DFT results

At the r2SCAN level, Rb4Au4SeS3 (space group Imm2) shows a formation energy from the elements of -0.89 eV/atom. At the r2SCAN+D4 level, Li2ZnSiS4 (space group Pmn21) shows a calculated bandgap of 3.41 eV. In experiments on Li2ZnSiS4 (orthorhombic), the band gap is 3.9 eV. According to PBEsol, the tantalum aluminum carbide Ta₂AlC (space group R3m) has a formation energy from the elements of -0.57 eV/atom. According to r2SCAN, In₄AsSb₃ (space group P4̄m2) has a calculated bandgap of 0.00 eV. At the PBEsol level, the nickel zinc carbide Ni₆Zn₂C (space group Fm3̄m) shows an electronic density of states near the Fermi level (within about 0.2 eV) of 0.206 states/eV per atom, an isotropic shear modulus μ (Hill approximation) of 86.91 GPa, an E_VRH of 229.4 GPa, an elastic stiffness coefficient c11 of 294.8 GPa, an elastic stiffness coefficient c12 of 170.6 GPa and an elastic stiffness coefficient c44 of 108.9 GPa. At the PBEsol level, SrGaB2O6 (space group R-3) (-1% biaxial strain in the (0001) plane) (remark: without LO-TO splitting) shows a highest optical phonon frequency at Γ of 1236 1/cm. At the SevenNet-0 (machine-learned potential) level, MgGaAlS2Te2 (space group P1) shows a Debye temperature derived from elastic moduli of 209.5 K. According to r2SCAN, Cd₃ZnS₃Se (space group R3m) (remark: without LO-TO splitting) has a highest optical phonon frequency at Γ of 287 1/cm. At the PET-MAD-S 1.6 (machine-learned potential) level, the Ru-Rh-In-Ga compound Ru₂Rh₄In₅Ga (space group I4mm) (+3% uniaxial strain along [110]) shows a lowest zone-centre optic mode frequency (negative when imaginary) of 59.56 1/cm. According to PBEsol, the barium palladium telluride BaPdTe (space group F4̄3m) (remark: doubtful: the cell is unstable against strain in DFT) has an elastic stiffness coefficient c11 of 105.1 GPa, an elastic stiffness coefficient c12 of 30.50 GPa and an elastic stiffness coefficient c44 of -21.92 GPa. According to PBEsol, the cesium potassium gold antimonide Cs₃K₂AuSb₂ (space group R3̄m) (+2.4% biaxial strain in the (0001) plane) has a total (electronic + ionic) dielectric constant of 15.1. According to PET-OMat-S (machine-learned potential), Y2Sc3In2N7 (space group R3m) (-1.5% biaxial strain in the (0001) plane) has a lowest zone-centre optic mode frequency (negative when imaginary) of 61.12 1/cm. According to optB88-vdW, the vanadium tungsten sulfide VW₂S₄ (space group C2/m) has a net spin moment of 0.37 μB per atom. According to HSE06, the cadmium zinc sulfide CdZn₃S₄ (space group Amm2) has a calculated minimum direct energy gap of 2.830 eV. Measurements on Cd0.25Zn0.75S (alloy, P63mc) find a band gap of 3.2 eV (film, optical absorption). At the MS2 level, Sr2InSi (space group Amm2) shows a formation energy from the elements of -0.42 eV/atom. According to PBEsol, the calcium lead titanium oxide CaPbTi₂O₆ (space group P4mm) has a lowest zone-centre optic mode frequency (negative when imaginary) of 57.75 1/cm. At the optPBE-vdW level, the rubidium zinc indium bromide RbZnInBr₆ (space group P312) shows a hole eff. mass (directional harmonic avg.) of 1.681 mₑ. At the r2SCAN level, the Ti-Ni-Cu-Zn compound TiNiCuZn (space group F4̄3m) shows a calculated bandgap of 0.00 eV. At the r2SCAN level, Cu3Au-type MnNi₃ (+2% uniaxial strain along [001], other dimensions held) shows an electronic density of states near the Fermi level (within about 0.2 eV) of 0.494 states/eV per atom, a mean Fermi speed of 4.638 10⁵ m/s, a spin polarisation in the vicinity of the Fermi level of -28.75 %, a maximum site-projected spin moment of 3.651 μB, a ΔE vs. the undeformed cell of 3.721 meV atom⁻¹ and a uniaxial normal stress (compression negative) of 5.180 GPa. As measured, unstrained MnNi3 (Pm-3m) has an ordered moment of 3.2 μB (for Mn, ordered alloy). According to r2SCAN, CsMgSbBr6 (space group P312) (at 1.5 GPa) (remark: without LO-TO splitting) has a highest optical phonon frequency at Γ of 259 1/cm. At the PBEsol level, In₂AlGa₃P₄Sb₂ (space group Cm) shows a calculated bandgap of 0.00 eV. According to PBEsol+DMFT, the Ti-Al compound Ti₅Al (space group Cmmm) has a largest long-lived d-shell local moment in the paramagnetic state of 0.280 μB, a largest instantaneous d-shell magnetic moment of 1.687 μB and a quasiparticle mass enhancement factor m*/m_b of 1.254. At the PET-OMAD-S (machine-learned potential) level, Sr2AuP (space group Fm-3m) shows an incompressibility of 49 GPa. At the MACE-MPA-0 (machine-learned potential) level, the barium osmium ruthenium oxide BaOsRuO₆ (space group P312) shows a formation energy from the elements of -1.66 eV/atom.